Simulation summary

[DFT-PBEsol] CdInAlO4 [R3m, No. 160]: bulk elastic modulus = 161 GPa
[AM05] cubic ScN: bulk elastic modulus = 212 GPa [experiment: bulk modulus 221 GPa (powder, synchrotron XRD in a diamond anvil cell to 53.9 GPa)]
[CHGNet 0.3.0 (machine-learned potential)] AuCu3-type YIn3 [Pm-3m]: bulk elastic modulus = 48 GPa
[DFT-PBEsol] ScInO3 [R32, No. 155], ordered R32 structure with 88% unlike-atom pairs: bulk elastic modulus = 176 GPa
[SevenNet-l3i5 (machine-learned potential)] BaSrTiNbO6 [F-43m]: bulk elastic modulus = 158 GPa
[DFT-PBEsol] MgAlCH [P4/mmm, No. 123]: bulk elastic modulus = 126 GPa
[rigid-ion Morse (force field)] anatase-type ZrO2 [I41/amd, No. 141]: bulk elastic modulus = 201 GPa [experiment: ZrO2 (P21/c): bulk modulus 187 GPa (single crystal, average of single-crystal elastic constants from Brillouin scattering)]
[DFT-PBEsol] Ni2AgSn [Fm-3m, No. 225]: bulk elastic modulus = 159 GPa